DFT results

CaPdO3 (P63mc); r²SCAN (remark: doubtful); effective mass of electrons 3.04 mₑ
ZnTe (R3m); MS2; computed electronic band gap 1.52 eV; vs measured: ZnTe (sphalerite, F-43m): band gap = 2.25 eV (at Γ)
NbO-type WN, +1% biaxial strain parallel to (001); r²SCAN; ρλ along the c-axis 11.97 10⁻¹⁶ Ω m²; strain-induced change in total energy 6.398 meV atom⁻¹; mean in-plane stress (negative in compression) 8.725 GPa
rhombohedral RbLi₂Sb (R3̄m); MACE-MPA-0+D3(BJ) (machine-learned potential); lowest zone-center optical phonon frequency (negative if imaginary) 47.25 1/cm
hexagonal GaBNAs (P6̄m2); PET-OMAD-S+D3(BJ) (machine-learned potential) (remark: doubtful: it relaxed to a cell whose proportions differ from the given one's by over 8%); ΔH_f 0.18 eV/atom
TiGeSi (Cmmm); r2SCAN+SOC; DOS within ~0.2 eV of E_F 0.799 states/eV per atom
rhombohedral CuGaS₂ (R3̄m); PET-OMAD-S (machine-learned potential); average volume per atom 18.9 Å^3/atom; vs measured: CuGaS2 (I-42d): volume = 18.72 Å³/atom (diffraction)
orthorhombic Ca₄Zn₄Si₃Ge (Imm2); HSEsol; computed electronic band gap 0.00 eV
rhombohedral Cu₅Pb (R32); GGA-PBEsol; DOS within ~0.2 eV of E_F 0.281 states/eV per atom
monoclinic ordered Ta₀.₇₅Nb₀.₂₅As (C2); r²SCAN; polycrystalline transverse sound velocity 3.019 km/s; elastic-constant Debye temperature T_D 385.6 K
triclinic HfNb₃PdIn (P1); GGA-PBEsol; average volume per atom 17.9 Å^3/atom
Sr3PbS4 (Pmmm); GGA-PBEsol; total (electronic + ionic) dielectric constant 27.4
monoclinic MgCd₂HgTe₄ (Pm); BEEF-vdW; effective mass of electrons 0.05 mₑ
tetragonal PdAu₃ (I4/mmm); GGA-PBEsol (remark: doubtful); average v_F 9.626 10⁵ m/s
monoclinic GaBrI₂ (C2/m); rVV10; bulk modulus K 11 GPa
cubic PtPd₃ (Pm3̄m), constrained to the PtNi₃ lattice; HSE; lowest zone-center optical phonon frequency (negative if imaginary) 187.1 1/cm
rhombohedral ZnAlPSe (R3m), +0.8% biaxial strain parallel to (0001); PBEsol on HSE06 bands + SOC; 300 K electron mobility averaged over x, y and z 188.4 cm2/V·s; electron mobility at 300 K averaged over directions in the strained plane 197.0 cm2/V·s; electron mobility perpendicular to the strained plane at 300 K 171.4 cm2/V·s
monoclinic C₂HgN₂S₂ (P2₁/c); rVV10; lowest zone-center optical phonon frequency (negative if imaginary) 20.06 1/cm
wurtzite MgTe, pressure: 1 GPa; r²SCAN; lowest zone-center optical phonon frequency (negative if imaginary) 39.68 1/cm; orientation-averaged phonon thermal conductivity at 300 K 13.12 W/m-K; κ_L (⊥ c, 300 K) 12.28 W/m-K; lattice thermal conductivity κ_L along c at 300 K 14.78 W/m-K; orientation-averaged phonon thermal conductivity at 300 K for isotopically pure material 13.70 W/m-K
tetragonal MgLi₂SiTe₄ (I4̄2m), -2% axial strain in the [100] direction; GGA-PBEsol (remark: without LO-TO splitting); highest-frequency Γ mode without LO–TO splitting 383 1/cm
W2CSe2 (R-3m); HSE06+D3(BJ); average volume per atom 15.8 Å^3/atom
tetragonal Cs₂InCl₅ (I4mm); AM05; ΔH_f -1.57 eV/atom
Ag7Sn (Fm-3m); N12; DOS within ~0.2 eV of E_F 0.250 states/eV per atom
LaPtZn (P63/mmc); HSE; bulk modulus K 86 GPa